Calculated properties

Compound  Space group  Case  Theory  Remark  Result  measured
Sb3AsTe3  R-3m  -  r2SCAN+rVV10  -  mass per unit volume 6.39 g/cm^3; energy relative to competing phases 22 meV atom⁻¹; cohesion energy 2.78 eV per atom; total density of states (TDOS) at E_F 0.04 per eV per atom  -
ZrSb2H  R3m  -  optB86b-vdW  -  V/N 20.9 Å^3/atom  -
La2ZnRhO6  P21/c  (10-2) surface  DFT-r2SCAN  -  WF 3.79 eV  -
Pd2Zr  Immm  (110) face  r2SCAN+rVV10  -  surface energy 1.80 J/m2  -
Nb3SBr6Cl  Cm  -  r2SCAN+rVV10  -  enthalpy of formation -1.26 eV per atom  -
Zn2Mo3N  P4132  (211) face  DFT-r2SCAN  -  WF 4.08 eV  -
TcIn  I4/mmm  -  r2SCAN+rVV10  -  shear modulus μ 59 GPa; Young's modulus 154 GPa  -
ordered Cs1.5Na0.5S  P21/m  -  r2SCAN+rVV10  -  magnetic moment per atom 0.00 μ_B/atom  -
Cs2CrF5  P4/mmm  -  DFT-r2SCAN  -  magnetic moment per atom 0.00 μ_B/atom  -
InPt2Se3  P-3m1  -  DFT-HSE06  -  theoretical band gap 0.00 eV  -
PbSi3  P-4m2  -  r2SCAN+rVV10  -  spectral width of the hyperbolic region 0.00 eV; CIE 1976 a,b chroma 1; CIELAB L* 74; CIELAB red–green component 0.00; CIELAB b* -1; fraction of incident solar radiation absorbed by a flat surface 56 %  -
ordered Mg0.6Hg0.4Se  C2  -  DD-r2SCANH with spin-orbit coupling  -  theoretical band gap 2.30 eV  -
La2TeI2  R-3m  -  DFT-r2SCAN  -  plasma energy along the a direction 3.36 eV; Drude plasma frequency for E ∥ b 3.36 eV; plasma frequency ω_p along c 0.27 eV; r2SCAN mean in-plane plasma frequency ω_p,∥ 3.36 eV  -
defect chalcopyrite zinc aluminum selenide  -  bands: hse06, direction: fastest, kelvin: 300, field: 100, length: 50, height: 0.4  ensemble Monte Carlo (on r2SCAN's valleys corrected by HSE06, with an input set by hand)  with an input chosen by hand  electron v_d,max 1.60 10⁷ cm/s; field E at which electron v_d reaches 90% of v_max 45 kV/cm; field strength at which the electron drift velocity v_d peaks 64 kV/cm; percentage fall in electron velocity from its maximum on doubling the field 21 %; drift velocity of electrons in an electric field of 100 kV/cm 1.41 10⁷ cm/s; electron ⟨E⟩ at 100 kV/cm 0.351 eV  -
lithium metagermanate  C2/c  -  DFT-HSE06  -  enthalpy of formation -2.02 eV per atom  -
YRuB2  Pnma  -  anisotropic Eliashberg theory in PBEsol  -  superconducting transition temperature from anisotropic Eliashberg theory 18.3 K  superconducting temperature = 7.8 K (roughly, by magnetic susceptibility, on a polycrystal)
strontium oxyorthosilicate  I4/mcm  -  DFT-r2SCAN  -  theoretical minimum vertical gap between the valence and conduction bands 4.67 eV  -
NdSb3Te6  P21/m  -  HSE06+D3  -  V/N 31.3 Å^3/atom  -
Ta2Bi24O41  P222  -  r2SCAN, for one domain at 0 K  -  magnitude of the longitudinal piezoelectric coefficient d_33 along c 0.0 pC/N  -
NbBi6O12  R-3  -  r2SCAN, for the best-conducting or the mean polarisation  above a zero of ε1 at 0.84 eV that is too damped to count  lowest plasmon resonance energy (max-conductivity or avg. polarization) 12.06 eV  -
Ga3ZnSc4  Amm2  -  DFT-r2SCAN  -  mass per unit volume 4.86 g/cm^3; energy relative to competing phases 43 meV atom⁻¹; cohesion energy 3.85 eV per atom; total density of states (TDOS) at E_F 0.67 per eV per atom  -
Ru2Ge3  P-4c2  (102) surface  DFT-r2SCAN  may be polar  surface energy 1.57 J/m2  -
ordered Hg0.2Cd0.8Te  R3m  -  r2SCAN+rVV10  -  highest principal lattice thermal conductivity (LTC) at room temperature from an r2SCAN phonon BTE calculation 1.46 W/(m·K)  -
Cu2Ti3O8  C2/m  -  r2SCAN+U  -  mass per unit volume 4.65 g/cm^3; energy relative to competing phases 85 meV atom⁻¹  -